1T'-tantalum ditelluride (space group C2/m) by r2SCAN+rVV10 → plasma frequency along a 1.44 eV, plasma frequency along b 3.42 eV, plasma frequency along c 1.46 eV, highest plasma frequency of any direction 3.42 eV
MgBe₃Te₄ (space group Pmn2₁) by HSEsol → formation energy -0.59 eV per atom
La₂Ni₂I (space group P6̄m2) by DFT-r2SCAN → density 6.64 g/cm³, energy above competing phases 7 meV/atom, cohesive energy 4.46 eV/atom, states at Fermi level 0.89 per eV per atom
Ru₃OsGa₄Al₄ (space group P4mm) by DFT-r2SCAN → theoretical band gap 0.00 eV
Mg2Pt3O8 (space group P63mc) by DFT-r2SCAN → theoretical band gap 1.54 eV
Sr₂CeO₄ (distrontium cerate) (space group Pbca) by DFT-r2SCAN → shear modulus 39 GPa, Young's modulus 104 GPa
Cr₄O₅S (space group P321) by r2SCAN+U → largest atomic moment 2.48 μB, magnetisation 0.00 T, lead of parallel spins over the best other order -57 meV per magnetic atom
Cu₂Mg₂Hg₃CdGa₂Te₁₀ (space group C2) by r2SCAN+rVV10 → density 6.15 g/cm³, energy above competing phases 18 meV/atom, cohesive energy 2.74 eV/atom
Cu₃Cd₆In₃Sn₂S₁₄ (space group P1) by r2SCAN+rVV10 → density 4.72 g/cm³, energy above competing phases 31 meV/atom, cohesive energy 3.45 eV/atom
Sc₂SeS₂ (space group Immm) by strained cells' levels (r2SCAN, without spin-orbit coupling) → electrons' deformation potential 3.2 eV
cubic perovskite strontium manganite by DFT-HSE06 → theoretical least direct gap 1.98 eV, theoretical band gap with spin-orbit coupling 1.97 eV, density 5.86 g/cm³, energy above competing phases 48 meV/atom; vs expt.: SrMnO3 (4H hexagonal perovskite, P63/mmc): band gap 2.5 eV (film, UV-Vis transmission)
HfOS (hafnium oxysulfide) (space group P4/nmm) by DFT-HSE06 → theoretical least direct gap 1.96 eV